First-principles data

Within DFT (r2SCAN), NaAg2AlCl6 [Fm-3m] is found to have a hole conductivity effective mass (directional harmonic mean) of 1.479 m_0.

Within TPSS, CsKCa2Sb2 [P4mm] is found to have a median optical transition energy of 3.452 eV.

FeInO4 [I41md] (on the lattice of FeAlO4) was studied in hybrid DFT (HSE06), where its net spin moment equals 0.00 μB per atom.

monoclinic CrFeSe2F2 [Pm, monoclinic] was studied in DFT-LDA, where its DOS within ~0.2 eV of E_F equals 0.895 states/eV per atom, its near-E_F spin polarization equals -51.58 % and its largest on-site spin moment equals 2.991 Bohr magnetons.

rhombohedral SnGeSeTe [R3m, rhombohedral] was studied in DFT-LDA (remark: doubtful: the k-points may have missed a band edge, or a crossing of bands), where its computed bandgap equals 0.22 eV.

Within HSEsol, trigonal Ta2WS4Se2 [P3m1, trigonal] is found to have a computed bandgap of 0.00 eV.

Within DFT (r2SCAN), trigonal PbZn5S6 [P3m1, trigonal] is found to have an average electron effective mass of 0.92 m_0.

monoclinic Cr2TiTaN4 [Cm, monoclinic] was studied in DFT (r2SCAN), where its net spin moment equals 0.00 μB per atom.

Sr2PbO4 [I4/mmm] was studied in DD-RSH-CAM, where its computed minimum direct band gap equals 4.297 eV. In experiments on Sr2PbO4 (Pbam), the optical gap is 1.75 eV (roughly, at room temperature, by diffuse reflectance, on a powder).

A sheet of Na2BrI was studied in HSEsol, where its computed bandgap equals 5.12 eV.

Within BLYP, orthorhombic MgZn3STe3 [Amm2, orthorhombic] (remark: doubtful: the differences between the cells may be largely numerical noise or rounding) is found to have an average electron effective mass of 0.10 m_0.

Within PET-OMAD-S (machine-learned potential), Zn2PN3 [Cmc21] (-1.2% uniaxial strain along [100]) is found to have a V/N of 10.4 Å3/atom.